With a learned potential, on a structure that the potential relaxed and DFT didn't, we obtain for LiFeGa₂ (space group Fm-3m) a MLIP-relaxed volume (no DFT relaxation) of 13.15 Å3/atom, a ΔE_f with both energy and relaxation from an ML potential instead of DFT of -0.155 eV atom⁻¹ and an energy relative to competing phases from a machine-learning potential, on a geometry optimized with the potential but not with DFT of 108 meV atom⁻¹. Calculations on Ca₆Ti₆GeF₄₀ (space group P-1) with a learned potential, on a structure that the potential relaxed and DFT didn't yield a MLIP-relaxed volume (no DFT relaxation) of 15.90 Å3/atom, a ΔE_f with both energy and relaxation from an ML potential instead of DFT of -3.678 eV atom⁻¹ and an energy relative to competing phases from a machine-learning potential, on a geometry optimized with the potential but not with DFT of 30 meV atom⁻¹. Calculations on Rb₂La₄O₇ (space group Pm) with a learned potential, on a structure that the potential relaxed and DFT didn't yield a MLIP-relaxed volume (no DFT relaxation) of 19.06 Å3/atom, a ΔE_f with both energy and relaxation from an ML potential instead of DFT of -3.148 eV atom⁻¹ and an energy relative to competing phases from a machine-learning potential, on a geometry optimized with the potential but not with DFT of 73 meV atom⁻¹. Calculations on Rb₃TlH₆ (space group P2₁/c) with a learned potential, on a structure that the potential relaxed and DFT didn't yield a MLIP-relaxed volume (no DFT relaxation) of 19.12 Å3/atom, a ΔE_f with both energy and relaxation from an ML potential instead of DFT of 0.070 eV atom⁻¹ and an energy relative to competing phases from a machine-learning potential, on a geometry optimized with the potential but not with DFT of 214 meV atom⁻¹. Calculations on MgH8SO8 (space group C2) with a learned potential, on a structure that the potential relaxed and DFT didn't yield a MLIP-relaxed volume (no DFT relaxation) of 8.46 Å3/atom, a ΔE_f with both energy and relaxation from an ML potential instead of DFT of -1.486 eV atom⁻¹ and an energy relative to competing phases from a machine-learning potential, on a geometry optimized with the potential but not with DFT of 35 meV atom⁻¹. Experimentally, MgH8SO8 (P21/c) has a volume of 8.84 Å³/atom (diffraction). Experimentally, MgH8SO8 (P21/c) has a formation enthalpy of -596.7 kcal/mol, or -1.438 eV/atom (298 K). With a learned potential, on a structure that the potential relaxed and DFT didn't, we obtain for Mn₂Co₂Rh₃Pd (space group Pmmm) a MLIP-relaxed volume (no DFT relaxation) of 13.33 Å3/atom, a ΔE_f with both energy and relaxation from an ML potential instead of DFT of -0.118 eV atom⁻¹ and an energy relative to competing phases from a machine-learning potential, on a geometry optimized with the potential but not with DFT of 99 meV atom⁻¹. With a learned potential, on a structure that the potential relaxed and DFT didn't, we obtain for Li₃Ga₂BH₁₂ (space group P1) a MLIP-relaxed volume (no DFT relaxation) of 10.21 Å3/atom and an energy relative to competing phases from a machine-learning potential, on a geometry optimized with the potential but not with DFT of 38 meV atom⁻¹. With a learned potential, on a structure that the potential relaxed and DFT didn't, we obtain for Ho₂OsGa₄Ge₂ (space group I4/mmm) a MLIP-relaxed volume (no DFT relaxation) of 18.19 Å3/atom, a ΔE_f with both energy and relaxation from an ML potential instead of DFT of -0.491 eV atom⁻¹ and an energy relative to competing phases from a machine-learning potential, on a geometry optimized with the potential but not with DFT of 92 meV atom⁻¹.